Simulation summary

crystal; symmetry; system; method; remark; result; experiment
ZrGeO4 (101) surface; I41/a; 13.3 Å slab; DFT (r2SCAN); -; electron affinity 2.37 eV; -
Mg4Ag3Ge; R-3m; neutral missing germanium atom, cell size N_atoms = 32; DFT (r2SCAN); -; "mean outward shift of the defect site's first shell of neighbours -0.077 Å; largest shift of a host atom 0.089 Å"; -
Ti2Rh; I4/mmm; titanium-site iron, substituted fraction x = 1/18; DFT (r2SCAN); -; "density of states within about 0.4 eV of the Fermi level 0.636 states/eV per atom; spin polarisation near the Fermi level 12.55 %; net spin moment of the cell 3.178 μB; largest spin moment on one atom 3.116 μB"; -
HfZrIr4; F-43m; -; optB88-vdW; -; volume 17.0 Å³ per atom; -
La2NiTiO6; R-3; -; hybrid DFT (HSE06); not the ground state; formation energy -3.13 eV per atom; -
Pb7SSe4Te2; C2/m; -; Hartree-Fock+SOC; -; "calculated widest gap near the Fermi level 4.242 eV; calculated gap between filled and empty levels 4.242 eV"; -
MgCd2Zn3Te6; Pmm2; neutral missing zinc atom (site 2 of 3), cell size N_atoms = 24; DFT-PBEsol; doubtful; calculated widest gap near the Fermi level 0.984 eV; -
TaPtSi; P21/m; -; DFT (r2SCAN); -; elastic Debye temperature 333.1 K; TaPtSi (Pnma): Debye temperature = 318 K (polycrystal, calorimetric, low-temperature specific heat)
MnFe3PdNi; Pm; Au substituting for Pd, 1 in 6; DFT (LDA); doubtful: a reported test of magnetic order or of stability may not show what is said of it; "net spin moment of the cell 72.71 μB; largest spin moment on one atom 3.040 μB"; -
LaLuNb2O8; P2; oxygen-site fluorine (site 1 of 4), substituted fraction x = 1/16; DFT-PBEsol; doubtful: the cell isn't fully relaxed; "calculated widest gap near the Fermi level 3.048 eV; calculated gap between filled and empty levels 0.000 eV"; -
ZnInPO; Pmc21; -; DFT (r2SCAN); -; density of states within about 0.4 eV of the Fermi level 0.076 states/eV per atom; -
ordered Hg0.2Zn0.3Cd0.5S0.4Se0.6; Cm; -; DFT-PBEsol; -; energy of mixing from HgZn4S2Se3 and HgCd4S2Se3 in the R3m structure 7.861 meV/atom; -
Ti4NiGe3 (101) surface; I4/mcm; 11.0 Å slab; PET-OMat-S (machine-learned potential); -; surface energy 1.66 J/m²; -
ZrPdAg; P63/mmc; neutral zirconium-on-palladium antisite defect, 36 atoms per supercell, pure elements as reference; PET-OMat-S (machine-learned potential); doubtful: the cell's symmetry or starting geometry may have kept it from a lower structure; formation energy 2.04 eV; -
In3Se2S2 (110) surface; C2/m; 11.1 Å slab; r²SCAN+rVV10; -; density of states within about 0.2 eV of the Fermi level 0.242 states/eV per atom; -
B3Si; Imma; silicon-site iron (site 1 of 2), substituted fraction x = 1/8; hybrid DFT (HSE06); doubtful; "calculated widest gap near the Fermi level 0.583 eV; calculated gap between filled and empty levels 0.583 eV"; undoped B3Si (Imma): band gap = 2.0 eV (diffuse reflectance)
ZnCd4Se4S; I-4; -; Stillinger-Weber (force field); -; "elastic constant C44 37.16 GPa; highest zone-centre vibration of the computed cell 350.9 cm⁻¹; energy of mixing from ZnCd4Se5 and ZnCd4S5 in the I-4 structure 3.666 meV/atom; Poisson's ratio (Hill average) 0.260; longitudinal speed of sound in a polycrystal 4.293 km/s; transverse speed of sound in a polycrystal 2.445 km/s"; -
CoPt2O6; -; (10-10)-oriented slab, thickness ≈ 13 Å, indices referred to the ordered cell, Se substituted for the outermost O; BEEF-vdW; -; "density of states within about 0.2 eV of the Fermi level 0.559 states/eV per atom; spin polarisation near the Fermi level -27.50 %; largest spin moment on one atom 2.618 μB"; -
Mg2VIn3S8; R-3m; neutral vanadium interstitial, cell size N_atoms = 28; hybrid DFT (HSE06); -; "density of states within about 0.4 eV of the Fermi level 0.030 states/eV per atom; spin polarisation near the Fermi level 6.86 %; net spin moment of the cell 7 μB; largest spin moment on one atom 2.457 μB"; -
HfZr2Ru3 (10-10) surface; P-3m1; 3.9 Å slab; WC; -; density of states within about 0.2 eV of the Fermi level 1.017 states/eV per atom; -
ordered Ba0.5Sr0.5SO4; P-3m1; sulfur-site vanadium, substituted fraction x = 1/6; HLE16; -; "net spin moment of the cell 0.999 μB; largest spin moment on one atom 0.394 μB"; -
SrSi2-type BaSi2; -; silicon-site nitrogen, substituted fraction x = 1/32; SevenNet-l3i5 (machine-learned potential); -; substitution energy -0.02 eV; -
Zr8C3N4; C2/m; neutral missing carbon atom (site 2 of 2), 30 atoms per supercell, pure elements as reference; DFT (r2SCAN); -; formation energy 1.80 eV; -
WMo2Se2Te4; P-6m2; neutral missing molybdenum atom, cell size N_atoms = 36; r²SCAN+rVV10; -; "mean outward shift of the defect site's first shell of neighbours -0.078 Å; largest shift of a host atom 0.252 Å"; -
Y2NiZn (110) surface; P4/mmm; 7.2 Å slab; hybrid DFT (HSE06); -; density of states within about 0.2 eV of the Fermi level 0.571 states/eV per atom; -
CaNi2In2 (010) surface; C2/m; 11.9 Å slab; PET-OMat-S (machine-learned potential); -; surface energy 0.94 J/m²; -
Ag2Al; P-62m; neutral missing aluminum atom (site 1 of 2), cell size N_atoms = 27; DFT-PBEsol; doubtful; density of states within about 0.4 eV of the Fermi level 0.203 states/eV per atom; -
BaHfSe3 (001) surface; Cmcm; 5.2 Å slab; HISS; -; calculated band gap 2.32 eV; -
Ba2CdP2 (110) surface; Cmc21; 12.9 Å slab; DFT (r2SCAN); -; calculated band gap 1.04 eV; -
V9Te5Se3; P1; -; hybrid DFT (HSE06); doubtful: it includes the strain energy of another functional's geometry; energy of mixing from V9Se8 and V9Te8 in the P1 structure 15.77 meV/atom; -
Fe5AlSi4; P4/mmm; (110) surface, 7.8 Å film; hybrid DFT (HSE06); -; work function 4.81 eV; -
Heusler ZrAu2In; -; -; r²SCAN+D3(BJ)-ATM; -; density of states within about 0.4 eV of the Fermi level 0.328 states/eV per atom; -